Calculated properties

HfSnO4 (Cmmm), -1% uniaxial strain along [001] | DFT (PBE) | volume: 13 Å³ per atom
SrAg2Si2 (I4/mmm, No. 139) | PET-OMAD-S (machine-learned potential) | volume: 20 Å³ per atom [experiment: volume = 20.11 Å³/atom (diffraction)]